First-principles data

Within HSE12s, CoPtNiSi6 (P3m1) is found to have a calculated VBM–CBM gap of 0.00 eV.
NbSn2S2Se4 (#156) (-2.4% (0001) biaxial strain) was studied in WC, where its mean density of states in a window of roughly ±0.2 eV centred on EF equals 0.518 states/eV per atom.
the Zr-Ir-Cu-In compound ZrIrCuIn (#216) was studied in PET-OMat-S (machine-learned potential), where its average volume per atom equals 17.3 Å3/atom.
Within DD-RSH-CAM, Ca6SO2F6 (#162) is found to have a calculated VBM–CBM gap of 7.85 eV.
Within optB88-vdW, ordered LiNbSe1.5S0.5 (#156) is found to have a CBM effective mass of 0.53 mₑ.
the Sc-Ag-Zn compound ScAgZn6 (#65) (P4/mmm-ordered) was studied in r²SCAN, where its cell parameter a equals 5.864 Å, its unit-cell edge length b equals 5.930 Å, its c equals 7.160 Å, its D_calc equals 7.271 g/cm^3 and its nearest-neighbor distance averaged over all atoms equals 2.726 Å.
BaSr2CaSb2O (I4mm) was studied in HSE06, where its calculated VBM–CBM gap equals 1.53 eV.
Rb2SnH5F (#107) (+2.25% strain along the [100] axis, no transverse cell relaxation) was studied in r²SCAN, where its calculated VBM–CBM gap equals 2.38 eV.
ordered In0.5Al0.25Ga0.25Se (#1) (+1.6% (010) biaxial strain) was studied in PET-OMAD-S (machine-learned potential), where its energy difference ΔE with respect to the unstrained lattice equals 1.862 meV per atom and its average in-plane stress (tensile positive) equals 0.722 GPa.
CuZn7 (Fm-3m) was studied in BEEF-vdW, where its calculated VBM–CBM gap equals 0.00 eV.
Within r²SCAN+rVV10, platinum niobium molybdenum sulfide (PtNbMoS6) (#156) is found to have an average volume per atom of 18.9 Å3/atom.
SnSSe (Ima2) (Ima2 order with 57% unlike pairs) was studied in rVV10, where its calculated VBM–CBM gap equals 1.17 eV. As measured, SnSSe (alloy, P-3m1) has a band gap of 1.59 eV (nanostructure, diffuse reflectance).
Hf2TaS5Te (#156) (+1.6% (0001) biaxial strain) was studied in LDA, where its mean density of states in a window of roughly ±0.2 eV centred on EF equals 0.398 states/eV per atom.
Within PET-MAD-S 1.6 (machine-learned potential), the Ir-Cu-Mg-Ga compound IrCuMgGa (#119) is found to have an average volume per atom of 14.0 Å3/atom.
Within PBEsol, MgAlInSiO6 (#146) is found to have a calculated VBM–CBM gap of 3.54 eV.
Within HSE06, cubic NaNbO3 is found to have a cell parameter a of 3.932 Å, a D_calc of 4.475 g/cm^3, a nearest-neighbor distance averaged over all atoms of 2.129 Å, a shortest Na–X distance (X in the first shell) of 2.781 Å and a longest center-to-vertex distance in the Na coordination polyhedron of 2.781 Å. When it is measured, a = 3.949 Å (cubic perovskite). When NaNbO3 (orthorhombic, Pbcm) is measured, the density is 4.55 g/cm³.